Computed values

Task: estimate the r2SCAN meta-GGA result for Al$_{8}$Fe$_{3}$ (C2/c, no. 15).
Answer: formation energy from the elements -0.22 eV/atom

Q: What does r2SCAN+U give for VAgCaO$_{4}$ (P-1, no. 2) (spin polarisation off)?
A: The formation energy from the elements is -2.33 eV/atom.

Task: estimate the r2SCAN meta-GGA result for AgPt$_{3}$O (Pmmm, no. 47).
Answer: formation energy from the elements -0.13 eV/atom

Q: What does DFT (PBEsol) give for Ti$_{2}$CrMg$_{3}$N$_{6}$ (P2/c, no. 13)?
A: The formation energy from the elements is -1.20 eV/atom.

Q: What does r2SCAN meta-GGA give for MnLa$_{2}$PN$_{2}$ (P4/mmm, no. 123)?
A: The formation energy from the elements is -1.37 eV/atom.

Q: What does r2SCAN+U+rVV10 give for InNiTlI$_{6}$ (P-1, no. 2)?
A: The formation energy from the elements is -0.51 eV/atom.

Task: estimate the r2SCAN+rVV10 result for TiP-type HfAs (spin polarisation off).
Answer: formation energy from the elements -1.17 eV/atom

Q: What does r2SCAN meta-GGA give for KBa5Hf4OsTcO18 (P2/m)?
A: The formation energy from the elements is -3.09 eV/atom.

Q: What does r2SCAN meta-GGA give for In$_{2}$Ca (P6$_{3}$/mmc, no. 194)?
A: The formation energy from the elements is -0.59 eV/atom.

Task: estimate the r2SCAN+rVV10 result for SnTiAg$_{2}$O$_{6}$ (P-1, no. 2).
Answer: formation energy from the elements -1.65 eV/atom

Q: What does r2SCAN meta-GGA give for delta-SnAu (P6$_{3}$/mmc, no. 194)?
A: The formation energy from the elements is -0.13 eV/atom.
Measurements on it find a formation enthalpy of -30.51 kJ/mol, or -0.1581 eV/atom (273 K, liquid-metal solution calorimetry).

Q: What does r2SCAN+U give for HfMnLaO$_{5}$ (P2$_{1}$, no. 4)?
A: The formation energy from the elements is -3.28 eV/atom.

Q: What does r2SCAN+U+rVV10 give for MnRuO$_{7}$S (C222$_{1}$, no. 20)?
A: The formation energy from the elements is -1.35 eV/atom.

Q: What does r2SCAN+U give for PbNi2SnO6 (R3)?
A: The formation energy from the elements is -1.40 eV/atom.

Q: What does r2SCAN+rVV10 give for SiAs$_{2}$S$_{5}$ (C2, no. 5)?
A: The formation energy from the elements is -0.32 eV/atom.

Task: estimate the r2SCAN meta-GGA result for BiPO4 (Cmcm).
Answer: formation energy from the elements -2.02 eV/atom
Measurements on BiPO4 (monoclinic, P21/c) find a formation enthalpy of -1173 kJ/mol.